- V3B4 (Immm): r2SCAN meta-GGA mean atomic volume 8.4 A^3/atom; vs experiment: volume 8.52 Å³/atom (diffraction)
- CuLi2Si2 (I41/amd), wavelength: 633, thickness: 10: r2SCAN meta-GGA CIELAB chroma C*_ab 21, solar absorptance of a flat surface 44 %, light transmittance τ_v of a layer of thickness 10 nm under daylight illumination 66 %, width of the hyperbolic energy window 0.00 eV, polarization contrast in reflectance at 633 nm 17 points
- Nd2Os3B5 (C2): r2SCAN meta-GGA density ρ 10.85 g/cc, energy above the lowest-energy combination of other phases 244 meV/atom, DOS(E_F) 0.38 per eV per atom
- BiCsF4 (P21): HSE06 with spin-orbit coupling proportion of conduction band edge spin polarization along one axis, HSE06 hybrid functional 100 %, HSE06 spin splitting at the conduction band minimum 167 meV, energy gap E_g from the HSE06 hybrid functional with spin–orbit interaction 4.10 eV, proportion of spin along one axis at the top of the valence band (HSE06 functional) 81 %, spin splitting at the top of the valence band with the HSE06 hybrid functional 2 meV, CBM Rashba splitting coefficient calculated with HSE06 1.27 eV Å
- Tl2Li5 (R-3m): linear response in r2SCAN electron-phonon mass enhancement parameter λ at the r2SCAN level 0.59
- TiThO4 (I41/a): r2SCAN+rVV10 total magnetic moment per atom 0.00 Bohr magnetons per atom
- BaZnO2 (P3121): r2SCAN, of the electrons alone, at long wavelengths refractive index n 1.970, Δn 0.012
- Ta3CAs2 (P63/mmc): r2SCAN meta-GGA r2SCAN electron-phonon resistivity at room temperature in the lowest-resistivity direction 22.39 μΩ-cm, resistivity anisotropy ρ_max/ρ_min (r2SCAN) 1.06, r2SCAN electron-phonon resistivity at 77 K in the Ziman approximation 3.32 μΩ-cm, phonon-limited temperature coefficient of resistivity α (r2SCAN, 300 K) 0.383 % per K, electron transport lifetime τ_tr at room temperature (Drude model, r2SCAN) 15.8 fs, r2SCAN plasma frequency 3.68 eV
- BiHgLi5 (R3m): r2SCAN meta-GGA density ρ 5.73 g/cc, energy above the lowest-energy combination of other phases 43 meV/atom, cohesive energy (E_coh) 1.98 eV atom⁻¹, DOS(E_F) 0.15 per eV per atom
- PtO (P42/mmc): r2SCAN+rVV10 total magnetic moment per atom 0.00 Bohr magnetons per atom
- ordered Zr0.5Ti0.5Nb2 (P-3m1): r2SCAN meta-GGA total magnetic moment per atom 0.00 Bohr magnetons per atom
- Tc3Fe2RuGe2 (P-4m2): r2SCAN meta-GGA largest atomic magnetic moment 2.86 μ_B, saturation magnetic polarisation J_s 0.61 T, Fermi-level spin polarization magnitude 52 %, ferromagnetic stabilization energy relative to the lowest competing magnetic order 23 meV per magnetic atom
- Zn3YN3 (P63/mmc), temperature: 300: r2SCAN meta-GGA κ_L along the highest-κ direction at room temperature (r2SCAN, BTE) 7.17 W m⁻¹ K⁻¹, mean κ_lat at room temperature with no phonon–isotope scattering (r2SCAN phonon BTE) 6.73 W m⁻¹ K⁻¹, r2SCAN BTE 4ph share of heat-carrying phonon scattering at room temperature 9 %, cutoff MFP giving half of the total lattice thermal conductivity at room temperature by the BTE with the r2SCAN meta-GGA 12.6 nm
- PoO2 (Fm-3m): r2SCAN meta-GGA density ρ 9.87 g/cc, cohesive energy (E_coh) 3.63 eV atom⁻¹; vs experiment: density 8.9 g/cm³
- BaYAgTe3 (Cmcm), gap: HSE06, wavelength: 589, thickness: 500: r2SCAN with spin-orbit coupling, by independent particles and with the shift to HSE06's gap spread in the absorption edge across light polarizations with SOC 0.83 eV, solar cell efficiency limit η_max at 500 nm absorber thickness including spin-orbit interaction 16.6 %, electronic part of the relative permittivity at the IPA level with spin-orbit effects 7.91
- Cd2SbI (P-4m2): r2SCAN+rVV10, averaged at 300 K mean hole effective mass m_h* 0.57 m0
- RuTh3 (I-42m): r2SCAN meta-GGA mean imaginary relative permittivity ε″ due to interband transitions in the 800–2500 nm range 91.8, ⟨σ_abs⟩/V over the 700–1350 nm band for a small sphere in H₂O 2.3 μm² per μm³, ⟨σ_abs⟩/V over the 400–700 nm band for a small sphere in H₂O 10.0 μm² per μm³
- SnGeO3 (R-3): an optimally tuned hybrid (PBE-based, with a spin-orbit correction) calculated lowest direct band gap minus fundamental band gap from the optimally tuned hybrid 0.94 eV
- NiScAs (F-43m): r2SCAN+rVV10 mean atomic volume 16.1 A^3/atom
- NaTe (P63/mmc): r2SCAN+rVV10 formation enthalpy -0.81 eV atom⁻¹; vs experiment: NaTe (phase not stated): formation enthalpy -173.3 kJ/mol
- Ba(OH)Cl (P63mc): r2SCAN meta-GGA mean atomic volume 22.1 A^3/atom
- calcite-type GaBO3: r2SCAN meta-GGA effective hole mass m_h* along the direction of largest mass 3.39 m0, splitting between the top two valence bands at the VBM 0.00 eV, minimum energy separation to the next conduction band for states near the CBM 2.19 eV, closest approach in energy of the top valence band to the next lower band around the VBM 0.00 eV, energy separation between the CBM and the opposite-spin conduction band edge 0.00 eV, abs(E_v↑ − E_v↓) 0.00 eV
- AlLiSi2S6 (Fdd2), wavelength: 1064: crystal optics for second-harmonic generation (r2SCAN's bands, shifted to HSE06's gap) SHG walk-off angle (best PM direction, 1064 nm fundamental) 2.8 deg, Δn(1064 nm) 0.123, minimum phase-matchable second-harmonic wavelength λ_SH 371 nm
- GaNaS (C2/m): r2SCAN meta-GGA formation enthalpy -0.90 eV atom⁻¹
- PdPtGe2Se2 (P21): r2SCAN+rVV10 calculated VBM–CBM gap 0.27 eV
- InGa2BO6 (Pnma): r2SCAN meta-GGA mean atomic volume 10.0 A^3/atom
- ZnK2O2 (I4/mmm): r2SCAN meta-GGA density ρ 2.92 g/cc, cohesive energy (E_coh) 3.21 eV atom⁻¹; vs experiment: ZnK2O2 (Ibam): density 3.36 g/cm³ (single crystal, directly measured, not X-ray)
- CuSc3N (Pm-3m): r2SCAN+rVV10 calculated VBM–CBM gap 0.00 eV
- Mn4KAs3 (P4/mmm): r2SCAN+rVV10 calculated VBM–CBM gap 0.60 eV
- TiSr2GeN4 (P4mm): r2SCAN meta-GGA density ρ 5.12 g/cc, energy above the lowest-energy combination of other phases 154 meV/atom, cohesive energy (E_coh) 4.93 eV atom⁻¹
- La2YFeN4 (Pmmm): r2SCAN meta-GGA total magnetic moment per atom 0.00 Bohr magnetons per atom
- ThAsTe2 (Cmcm): r2SCAN+rVV10 highest Drude plasma frequency along any direction 7.18 eV, plasma frequency anisotropy (ω_p,max − ω_p,min) 5.76 eV